## orpiment (As2S3) [P21/c]
BEEF-vdW results
lattice constant a: 4.709 Å
lattice constant b: 10.773 Å
lattice constant c: 12.316 Å
cell angle β: 112.17 degrees
experiment: a = 4.22, b = 9.57, c = 11.46 Å (monoclinic layered orpiment, powder XRD, on the paper's own axes)

## TbInO3 [P63cm]
GGA-PBEsol results
lattice constant a: 6.297 Å
lattice constant c: 12.234 Å
experiment: a = 6.319, c = 12.295 Å (hexagonal YMnO3 type)

## Li2B4O7 [I41cd]
r2SCAN+D3 results
lattice constant a: 9.397 Å
lattice constant c: 10.283 Å
experiment: a = 9.47 Å

## pyrite-type zinc disulfide
HSE results
lattice constant a: 5.963 Å
experiment: a = 5.954 Å

## barium chromate(V) [No. 166]
B3LYP results
spin moment of Cr: 0.74 μB

## zircon-type gadolinium orthovanadate
vdW-DF-cx results
volume: 13.7 Å³/atom
experiment: volume = 13.86 Å³/atom (293 K, diffraction)

## beta1-trinickel silicide
optB86b-vdW results
elastic constant C33: 322 GPa
elastic constant C44: 135 GPa
elastic constant C66: 135 GPa

## cubic mercury(II) telluride [No. 216]
r2SCAN+rVV10 results
lattice constant a: 6.526 Å
experiment: a = 6.46 Å